Calculated properties

orthorhombic SrCa4Sb4 in Cmce, no. 64 by r²SCAN+rVV10 -> volume 31 Å^3/atom
monoclinic Cd2Mn3O8 in C2/m, no. 12, pH: 14 by a Pourbaix diagram (r²SCAN, with tabulated energies of ions and oxides) -> maximum aqueous decomposition free energy ΔG_pbx between 0.6 and 1.5 V at pH 14 0.08 eV/atom, worst-case fractional loss of atoms except O and H by dissolution or volatilisation at pH 14 for potentials from 0.6 to 1.5 V 100 %, volume of O-bearing solid corrosion products normalised to the parent volume where the parent is least stable in the 0.6 to 1.5 V window at pH 14 0.0